DFT results

Calculations on a (100)-oriented surface of Ta2AuAl (space group I4/mmm, #139) (t_film = 7.8 Å) with GGA-PBEsol yield a surface energy of 2.39 J/m².

With GGA-PBEsol, we obtain for Ti2Pd2InBi (space group I-42d, #122) an elastic constant C13 of 97.31 GPa, an elastic constant C33 of 165.0 GPa, an elastic constant C44 of 49.57 GPa, a Poisson's ratio (Hill average) of 0.341, a longitudinal speed of sound in a polycrystal of 4.497 km/s and a transverse speed of sound in a polycrystal of 2.208 km/s.

With r²SCAN, we obtain for a (110)-oriented surface of Ir4CoAl5 (space group P4/mmm, #123) (t_film = 8.4 Å) a net magnetic moment of 0.06 μB per atom.

Calculations on a neutral Na-on-K antisite (next to 4 As, 4 K and 3 Na) in RbK3Na2As2 (space group P3m1) (32-atom cell) with r²SCAN yield a mean outward shift of the defect site's first shell of neighbours of -0.068 Å and a largest shift of a host atom of 0.209 Å.

Calculations on a (010)-oriented surface of Pb3CdSnTe5 (space group Cm, #8) (t_film = 9.0 Å) with r²SCAN yield a theoretical band gap of 1.15 eV.

With HSE, we obtain for a Sn-for-Al substitution (site 1 of 2) in Sc9Al3O2 (space group P-3m1, #164) (sublattice concentration 1/6) (remark: doubtful: it includes the strain energy of another functional's geometry) a substitution energy of -0.44 eV.

Calculations on a (001)-oriented surface of Pd3AgZn (space group C2/m, #12) (t_film = 14.1 Å) with GGA-PBEsol yield a surface energy of 1.61 J/m².

With SevenNet-l3i5 (machine-learned potential), we obtain for the (110) surface of NbRu2Fe (space group P4/mmm) (4.4 Å film) a surface energy of 1.75 J/m².

With N12, we obtain for neutral interstitial H in ScV2AlO6 (space group R3, #146) (40-atom cell, chemical potentials of the pure elements) (remark: doubtful: it includes the strain energy of another functional's geometry) a formation energy of 1.09 eV.

Calculations on the (110) surface of Ti2Ni3Si4 (space group Cmce) (4.7 Å film) with PET-OMat-S (machine-learned potential) yield a surface energy of 1.78 J/m².

With PET-OMat-S (machine-learned potential), we obtain for CaY2Ag6 (space group P6/mmm) a formation energy of -0.28 eV per atom.

With GGA-PBEsol, we obtain for a neutral Ge interstitial in Ge2STe (space group R3m) (28-atom cell, from the pure elements) (remark: doubtful) a formation energy of 2.01 eV.

Calculations on a Bi-for-W substitution in tetragonal BaWO4 (sublattice concentration 1/4) with r2SCAN+rVV10 yield a substitution energy of 9.31 eV.

Calculations on gamma-TeO2 with MACE-MPA-0 (machine-learned potential) yield a formation energy of -1.22 eV per atom. Experiment gives TeO2 (P41212) a formation enthalpy of -77.58 kcal/mol (291 K).

With SevenNet-l3i5 (machine-learned potential), we obtain for a P-for-S substitution (site 4 of 4) in Hf2SnS4Se2 (space group P3m1, #156) (sublattice concentration 1/16) (remark: doubtful: it includes the strain energy of another functional's geometry) a substitution energy of 2.13 eV.

With HSE, we obtain for a N-for-O substitution in BaIn2O4 (space group I41/amd, #141) (sublattice concentration 1/16) a theoretical widest gap near the Fermi level of 2.344 eV, a theoretical gap between filled and empty levels of 2.344 eV, a net spin moment of the cell of 1 μB and a largest spin moment on one atom of 0.584 μB. When undoped BaIn2O4 (monoclinic, P21/c) is measured, the band gap is 2.8 eV (powder, diffuse reflectance).